DFT results

PET-MAD-S 1.6 (machine-learned potential) run on W2MoO9 [Cmmm], +2% biaxial strain in the (001) plane finished: average volume per atom = 15.5 Å^3/atom
MEAM (force field) run on Ti2Ni [Fd-3m], +1.2% uniaxial strain along [001] finished: average volume per atom = 15.1 Å^3/atom [experiment: unstrained Ti2Ni (Fd-3m): volume = 15.11 Å³/atom (diffraction)]
r²SCAN run on monoclinic C2Ge5Si3 [Cm] finished: average volume per atom = 17.0 Å^3/atom
r2SCAN+rVV10 run on orthorhombic MoSe8Sn2W [Imm2] finished: average volume per atom = 23.2 Å^3/atom
r²SCAN run on Ti2HfO5 [Cm], -2.4% biaxial strain in the (001) plane finished: average volume per atom = 11.4 Å^3/atom
rev-vdW-DF2 run on monoclinic iron dichloride [C2/m] (remark: not the ground state) finished: average volume per atom = 20.6 Å^3/atom [experiment: FeCl2 (R-3m): volume = 21.91 Å³/atom (diffraction)]
r²SCAN run on monoclinic Mo5W3 [C2] finished: average volume per atom = 15.8 Å^3/atom
rigid-ion Morse (force field) run on monoclinic O8Ti3Zr [Cm], (010) in-plane biaxial strain of +3% finished: average volume per atom = 12.7 Å^3/atom